Calculations on beta-Ga$_{2}$O$_{3}$ (space group C2/m) (under biaxial strain of +3% in the (010) plane) with r²SCAN yield a distance from oxygen to the furthest atom in its first coordination sphere of 2.085 Å and a strain component in the direction normal to (010) of -1.571 %.

Calculations on C2 Cd1 Si1 Zr4 (space group P$\bar{6}$m2) with PBEsol yield a density of states within about 0.2 eV of the Fermi energy of 0.532 states/eV per atom, a G$_{H}$ of 64.61 GPa, a Young's modulus E in the Hill approximation of 166.8 GPa, a C$_{11}$ of 239.4 GPa, a C$_{12}$ of 88.08 GPa and a C$_{13}$ of 79.07 GPa.

With PBEsol, we obtain for Ca4N2Se (space group Cmcm) an E$_{form}$ of -1.20 eV atom⁻¹.

With PBEsol, we obtain for orthorhombic LaTaO$_{4}$ (-1% strain applied along the [010] axis) a V/N of 13.4 Å^3/atom. In experiments on unstrained LaTaO4 (Cmc21), the volume is 13.63 Å³/atom (diffraction).